First-principles data

When CoB in I4₁/amd is calculated with r²SCAN, the V/N is 7.7 Å³ per atom. When CoB (Pnma) is measured, the volume is 7.86 Å³/atom (diffraction).

When Mn₅Fe₃C₄ in Amm2 is calculated with r²SCAN, the V/N is 9.7 Å³ per atom.

We ran r²SCAN on Ag2TaSbO6 in C2/m and found that its V/N is 14.2 Å³ per atom.

We ran r²SCAN on Ti4NbAl in Cmmm and found that its V/N is 17.0 Å³ per atom.

When Sc₃Ge₂ in Pnma is calculated with r²SCAN, the V/N is 21.3 Å³ per atom.

When YAgTa₂Te₆ in P-1 is calculated with r2SCAN+rVV10, the V/N is 28.1 Å³ per atom.

We ran r2SCAN+rVV10 on Be₂(BO₃)(NO₃) in Ama2 and found that its V/N is 10.7 Å³ per atom.

We ran r2SCAN+rVV10 on LiMgVO₄ in Cmcm and found that its V/N is 10.6 Å³ per atom. Experiment gives it a volume of 10.80 Å³/atom (293 K, diffraction).

When BaSiBi in P1 is calculated with r²SCAN, the V/N is 37.4 Å³ per atom.

We ran r²SCAN on Hf₃Nb₅S₄ in C2/m and found that its V/N is 18.3 Å³ per atom.

We ran r²SCAN on Ba2YRuO6 in Fm-3m and found that its V/N is 14.6 Å³ per atom. As measured, it has a volume of 14.50 Å³/atom (diffraction).

When Lu₂IrO₅ in C2/m is calculated with r²SCAN, the V/N is 12.7 Å³ per atom.

We ran r²SCAN on SrSc₃As₃ in C2/m and found that its V/N is 23.7 Å³ per atom.

We ran r²SCAN on Hf₂Ti₂C₃ in C2/m and found that its V/N is 13.0 Å³ per atom.

When LaO2 in C2/m is calculated with r²SCAN, the V/N is 16.2 Å³ per atom.

When BiAl₃O₆ in Cmc2₁ is calculated with r2SCAN+rVV10, the V/N is 11.7 Å³ per atom.